Computed values

formula; space group; case; experimental value; functional; remark; result
Ca2Sn3O8; C2/m; -; -; r²SCAN; -; calculated smallest direct gap 3.546 eV
barium disulfide; #140; -; BaS2 (C2/c): optical gap = 2.7 eV (give or take 0.1, taken as an indirect gap, at room temperature, from a Tauc plot of transmittance, on a polycrystalline film); HSE06; -; calculated band gap 2.35 eV
Al2Cs2P2S; #12; -; -; EV93; -; hole mass (harmonic mean over directions) 0.750 m_e
D019 Fe3Ga; P63/mmc; +1.6% biaxial strain in the (10-10) plane, other dimensions held; -; PBEsol; without LO-TO splitting; highest zone-center phonon 291 cm⁻¹